monoclinic Fe$_{4}$CoRh [C2/m] by DFT (r2SCAN) → shear modulus of elasticity 92.0 GPa, modulus of elasticity 239 GPa, Poisson's coefficient ν 0.30, ρ 8.72 g/cm^3, bulk modulus of elasticity 195 GPa, elastic anisotropy index Aᵁ 0.71
TiSi2O6 [Pbca] by DFT (r2SCAN) → r2SCAN-calculated gap in the absence of spin-orbit effects 4.66 eV
In2WO6 [P212121] by DFT (r2SCAN) → calculated minimum vertical gap between the valence and conduction bands 3.19 eV, calculated E$_{g}$ (with SOC) 3.10 eV
hexagonal La$_{3}$CuGeSe$_{7}$ [P6$_{3}$] by hybrid DFT (HSE06) → calculated minimum vertical gap between the valence and conduction bands 2.21 eV, calculated E$_{g}$ (with SOC) 2.07 eV; vs experiment: band gap 2.0 eV (hexagonal, approximate value)
monoclinic Ti$_{3}$Ni$_{2}$Pd$_{2}$P$_{4}$ [Pm] by DFT (r2SCAN) → (ρλ)_max (worst transport axis) 111 ×10⁻¹⁶ Ω m²
Tl3AgPu2O9 [P-3m1] by r2SCAN+U → mean Bader charge on thallium atoms 0.81 e, mean Bader charge on silver atoms 0.87 e, mean Bader charge on plutonium atoms 2.71 e, mean Bader charge on oxygen atoms -0.97 e
orthorhombic La$_{3}$CuAl$_{4}$ [Pmmn] by DFT (r2SCAN) → mean Bader charge on lanthanum atoms 1.21 e, mean Bader charge on copper atoms -1.67 e, mean Bader charge on aluminum atoms -0.49 e
monoclinic Mn(IO$_{3}$)$_{2}$ [P2$_{1}$] by DFT (r2SCAN) → Néel temperature 16 K, mean-field ordering temperature 23 K, T$_{CW}$ -32 K, spin wave (SW) bandwidth W$_{SW}$ 2.9 meV, maximum spin-wave velocity 2.1 km/s, velocity of the slowest spin waves 0.67 km/s; vs experiment: Curie-Weiss temperature -10.2 K (by magnetic susceptibility, on a powder); Mn(IO3)2 (phase not stated): Néel temperature 6.5 K (slightly canted, weak ferromagnetic moment)
orthorhombic LaNi$_{4}$Sn$_{6}$ [Fmm2], 119Sn Mössbauer resonance by DFT (r2SCAN) → mean isomer shift δ with respect to CaSnO$_{3}$ or SnO$_{2}$ 1.99 mm/s
tetragonal AcZnAsO [P4/nmm] by DFT (r2SCAN) → electric field gradient V$_{zz}$ at Ac 18.4 ×10²¹ V/m², EFG asymmetry parameter η at the Ac site 0.00, electric field gradient V$_{zz}$ at Zn -0.53 ×10²¹ V/m², EFG asymmetry parameter η at the Zn site 0.00, Zn quadrupolar coupling constant C$_{Q}$ (absolute value) 1.57 MHz, highest zero-field quadrupole resonance frequency of the Zn nuclei 0.472 MHz
tetragonal NiIr$_{4}$Ga$_{5}$ [P4/mmm] by DFT (r2SCAN) → Ni 3d partial density of states at the Fermi level per eV per Ni atom 0.75, Ir 5d partial density of states at the Fermi level per eV per Ir atom 0.41, Ga 4s partial density of states at the Fermi level per eV per Ga atom 0.061, Ga 4p partial density of states at the Fermi level per eV per Ga atom 0.12
triclinic NaPb$_{2}$PuBr$_{8}$ [P$\bar{1}$] by r2SCAN+rVV10 → net magnetization 0.14 T
monoclinic Ba$_{3}$Ag$_{2}$In$_{3}$ [C2/m] by DFT (r2SCAN) → DOS at the Fermi level 0.65 per eV per atom
trigonal Ti$_{6}$Al$_{2}$N [P$\bar{3}$m1] by DFT (r2SCAN) (remark: metallic, and in good metals electrons carry most of the heat) → B/G 1.84, speed of longitudinal sound waves 7.36 km/s, transverse speed of sound 4.13 km/s, Debye-averaged speed of sound 4.60 km/s, Debye temperature 554 K, κ$_{ph}$,min 1.4 W m-1 K-1
NaNpTaO6 [P-31c] by r2SCAN shifted to the HSE06 gap → direct optical absorption onset E$_{onset}$ at 1 μm⁻¹ 4.42 eV, calculated absorption onset relative to the band gap 0.85 eV, direct optical absorption onset E$_{onset}$ at 10 μm⁻¹ 4.81 eV, direct contribution to the absorption coefficient at 589 nm 0.00 per μm, photovoltaic efficiency limit of a 0.5 μm film from direct optical transitions 0.1 %
hexagonal Zr$_{5}$AgGe$_{3}$ [P6$_{3}$/mcm] by DFT (r2SCAN) → electron occupation of the 4d subshell per zirconium atom 3.1, normalized first moment of the occupied Zr 4d projected density of states about E$_{F}$ -1.88 eV, electron occupation of the 4d subshell per silver atom 9.7, normalized first moment of the occupied Ag 4d projected density of states about E$_{F}$ -5.63 eV, electron occupation of the 4s subshell per germanium atom 1.4, normalized first moment of the occupied Ge 4s projected density of states about E$_{F}$ -8.90 eV
triclinic BaSb$_{2}$Cl$_{12}$ [P1] by r2SCAN+rVV10 → average atomic basin volume of barium from Bader analysis 27.3 Å³, average atomic basin volume of antimony from Bader analysis 12.4 Å³, average atomic basin volume of chlorine from Bader analysis 30.5 Å³
tetragonal Y$_{5}$Ir$_{2}$Pd [I4/mcm], 193Ir Mössbauer resonance by DFT (r2SCAN) → isomer shift (IS) at the Ir site relative to Ir metal 2.55 mm/s
BiAlAu5 [#123] by DFT (r2SCAN) → average interband ε₂ between 800 and 2500 nm 58
tetragonal MnIrAl$_{2}$ [I4/mmm] by DFT (r2SCAN) → electron occupation of the 3d subshell per manganese atom 5.8, normalized first moment of the occupied Mn 3d projected density of states about E$_{F}$ -2.93 eV, electron occupation of the 5d subshell per iridium atom 8.2, normalized first moment of the occupied Ir 5d projected density of states about E$_{F}$ -3.61 eV, electron occupation of the 3p subshell per aluminum atom 2.3, normalized first moment of the occupied Al 3p projected density of states about E$_{F}$ -4.54 eV
MgV4O10 [Pm] by r2SCAN+U → volume per atom 11.8 Å³/atom
orthorhombic Mg$_{2}$Hf$_{3}$Zr$_{2}$ [Cmmm] by DFT (r2SCAN) → imaginary part of the interband dielectric function at 0.5 eV 86, imaginary part of the interband dielectric function at 0.75 eV 57, imaginary part of the interband dielectric function at 1 eV 50, imaginary part of the interband dielectric function at 1.25 eV 44, imaginary part of the interband dielectric function at 1.5 eV 33, imaginary part of the interband dielectric function at 2 eV 21
monoclinic K$_{2}$Ca$_{6}$Si$_{4}$O$_{15}$ [P2/c] by DFT (r2SCAN) → r2SCAN-calculated gap in the absence of spin-orbit effects 5.65 eV
Mg8V5O16 [P1] by r2SCAN+U → stiffness coefficient c$_{24}$ 15.0 GPa, stiffness coefficient c$_{25}$ -2.7 GPa, stiffness coefficient c$_{26}$ 4.4 GPa, stiffness coefficient c$_{34}$ 5.6 GPa, stiffness coefficient c$_{35}$ -0.6 GPa, stiffness coefficient c$_{36}$ -4.8 GPa
orthorhombic SrRhPtAl$_{5}$ [Imm2] by DFT (r2SCAN) → DOS at the Fermi level 0.40 per eV per atom
YCuAl2 [R-3m] by DFT (r2SCAN) → mean Bader charge on yttrium atoms 1.50 e, mean Bader charge on copper atoms -1.60 e, mean Bader charge on aluminum atoms 0.05 e
FePd2Pt5 [I4/mmm] by DFT (r2SCAN) → size of the spin moment per iron atom with spin-orbit interaction included 3.54 μ_B, size of the spin moment per palladium atom with spin-orbit interaction included 0.23 μ_B, size of the spin moment per platinum atom with spin-orbit interaction included 0.35 μ_B, spin contribution to the total magnetic moment with SOC 5.58 μB per formula unit
trigonal RbAgTcCl$_{6}$ [P$\bar{3}$1c] by r2SCAN+rVV10 → average atomic basin volume of rubidium from Bader analysis 28.8 Å³, average atomic basin volume of silver from Bader analysis 19.9 Å³, average atomic basin volume of technetium from Bader analysis 12.4 Å³, average atomic basin volume of chlorine from Bader analysis 31.6 Å³
V6Rh5Pd [Pm] by DFT (r2SCAN) → (ρλ)_max (worst transport axis) 51.3 ×10⁻¹⁶ Ω m², spin polarization of the current -6 %
triclinic C$_{24}$H$_{34}$N$_{4}$O$_{6}$ [P$\bar{1}$] by r2SCAN+rVV10 shifted to the HSE06 gap → direct optical absorption onset E$_{onset}$ at 1 μm⁻¹ 4.38 eV, calculated absorption onset relative to the band gap 0.01 eV, direct optical absorption onset E$_{onset}$ at 10 μm⁻¹ 4.50 eV, direct contribution to the absorption coefficient at 589 nm 0.00 per μm, photovoltaic efficiency limit of a 0.5 μm film from direct optical transitions 0.0 %
hexagonal BaCo(CO$_{3}$)F$_{2}$ [P6$_{3}$] by r2SCAN+U → electron occupation of the 5p subshell per barium atom 6.0, VBM-referenced center of mass of the occupied Ba 5p partial DOS -10.69 eV, electron occupation of the 3d subshell per cobalt atom 7.2, VBM-referenced center of mass of the occupied Co 3d partial DOS -2.29 eV, electron occupation of the 2p subshell per carbon atom 1.4, VBM-referenced center of mass of the occupied C 2p partial DOS -6.60 eV
C14 YMg2 [P63/mmc] by DFT (r2SCAN) → Y 4d partial density of states at the Fermi level per eV per Y atom 1.76